Computed values

When C$_{38}$H$_{40}$Cl$_{6}$N$_{6}$O$_{2}$S$_{2}$ in P$\bar{1}$, No. 2 (under 0.5 GPa pressure) is calculated with AM05, the directionally averaged hole effective mass (harmonic mean) is 0.924 m_0.
When SbGaO$_{3}$ in Pm$\bar{3}$m, No. 221 is calculated with PBEsol (remark: doubtful: two programs disagree under PBEsol), the directionally averaged hole effective mass (harmonic mean) is 1.566 m_0.
We ran r2SCAN on Y3GaO6 in R3 (remark: doubtful) and found that its directionally averaged hole effective mass (harmonic mean) is 2.750 m_0.
When C$_{25}$H$_{23}$NO in C2, No. 5 is calculated with PBEsol+D3 (remark: doubtful), the directionally averaged hole effective mass (harmonic mean) is 4.292 m_0.
We ran rVV10 on C$_{8}$H$_{22}$N$_{2}$O$_{20}$ in P$\bar{1}$, No. 2 (under 4.5 GPa pressure) (remark: doubtful) and found that its directionally averaged hole effective mass (harmonic mean) is 2.442 m_0.
We ran PBEsol on TlTaF8 in Amm2 (remark: doubtful) and found that its directionally averaged hole effective mass (harmonic mean) is 0.930 m_0.
We ran PBEsol on PbCd2ZnSe4 in P1 (P1 order with 58% unlike pairs) and found that its directionally averaged hole effective mass (harmonic mean) is 0.643 m_0 and its energy relative to the Cm ordering with 46% unlike pairs is -11.89 meV/atom.
We ran r2SCAN+D3(BJ) on C2H6IP in Pbca (remark: doubtful) and found that its directionally averaged hole effective mass (harmonic mean) is 6.867 m_0.
We ran mBJ on scheelite WSrO$_{4}$ in I4$_{1}$/a, No. 88 (+4.5% [001]/[100] shear strain) (remark: doubtful) and found that its directionally averaged hole effective mass (harmonic mean) is 3.184 m_0.
We ran r2SCAN on Mo$_{2}$AgAlO$_{8}$ in P$\bar{3}$m1, No. 164 (remark: doubtful) and found that its directionally averaged hole effective mass (harmonic mean) is 6.597 m_0.
When C2F6Hg2O6S2 in P-1 (at 1.5 GPa) is calculated with HSE06+D3 (remark: doubtful), the directionally averaged hole effective mass (harmonic mean) is 5.088 m_0.
We ran BEEF-vdW on Mg$_{5}$PbS$_{4}$Se$_{2}$ in P3m1, No. 156 (remark: doubtful) and found that its directionally averaged hole effective mass (harmonic mean) is 0.750 m_0.
When Y$_{2}$S$_{3}$ in Fddd, No. 70 (ε$_{biax}$ = +2% in the (001) plane) is calculated with PBEsol, the directionally averaged hole effective mass (harmonic mean) is 0.549 m_0, the energy relative to the unstrained structure is 5.697 meV/atom and the mean biaxial stress (tension positive) is 1.949 GPa.
We ran r2SCAN on C$_{8}$H$_{8}$I$_{4}$ in P2$_{1}$/c, No. 14 (+3% uniaxial deformation along [010], cell otherwise fixed) and found that its directionally averaged hole effective mass (harmonic mean) is 1.383 m_0.
When 2H-WSe$_{2}$ (+3.38% [1$\bar{1}$00]/[11$\bar{2}$0] shear strain) is calculated with r2SCAN+rVV10, the directionally averaged hole effective mass (harmonic mean) is 0.827 m_0, the 50th-percentile optical transition energy is 4.347 eV, the energy relative to the unstrained structure is 5.882 meV/atom and the stress in shear is 2.683 GPa. As measured, WSe2 (1H monolayer, P63/mmc) has a hole mass of 0.4 m_e (monolayer, doped, scanning SET compressibility).
When ScPS$_{4}$ in P$\bar{1}$, No. 2 (ε$_{biax}$ = -1.5% in the (001) plane) is calculated with LDA, the directionally averaged hole effective mass (harmonic mean) is 1.171 m_0.
When H5NCl2 in Imm2 (+5.4% shear strain between [010] and [001]) is calculated with r2SCAN+rVV10 (remark: doubtful), the directionally averaged hole effective mass (harmonic mean) is 3.973 m_0.
When defect chalcopyrite Al$_{2}$CdSe$_{4}$ in I$\bar{4}$, No. 82 (under biaxial strain of +1.6% in the (001) plane, other dimensions fixed) is calculated with PBEsol (remark: doubtful), the directionally averaged hole effective mass (harmonic mean) is 0.996 m_0.
When FeRuZrSi in F$\bar{4}$3m, No. 216 is calculated with r2SCAN, the directionally averaged hole effective mass (harmonic mean) is 0.279 m_0, the G$_{VRH}$ is 111.7 GPa, the Hill Young's modulus E$_{H}$ is 287.4 GPa, the second-order elastic constant C$_{11}$ is 403.5 GPa and the second-order elastic constant C$_{12}$ is 135.4 GPa.
We ran HSE06 on GaHgSbS in R3m, No. 160 (remark: doubtful: the gap is so narrow that the bands may be inverted) and found that its directionally averaged hole effective mass (harmonic mean) is 0.093 m_0.
When Co2Ti3O8 in C2/m is calculated with r2SCAN, the directionally averaged hole effective mass (harmonic mean) is 3.567 m_0 and the highest spin magnetic moment among all atomic sites is 2.652 μ_B.
We ran OFR2 on MgAg2SiSSe3 in Cm (remark: doubtful) and found that its directionally averaged hole effective mass (harmonic mean) is 0.807 m_0.
We ran r2SCAN+SOC on rhombohedral CdUO$_{4}$ (ε$_{biax}$ = +4.5% in the (0001) plane) and found that its directionally averaged hole effective mass (harmonic mean) is 2.209 m_0, its energy relative to the unstrained structure is 28.67 meV/atom and its mean biaxial stress (tension positive) is 7.483 GPa.
We ran mTASK on BiLi$_{9}$Sb$_{2}$ in Immm, No. 71 (ε$_{biax}$ = +1.5% in the (001) plane) and found that its directionally averaged hole effective mass (harmonic mean) is 0.351 m_0.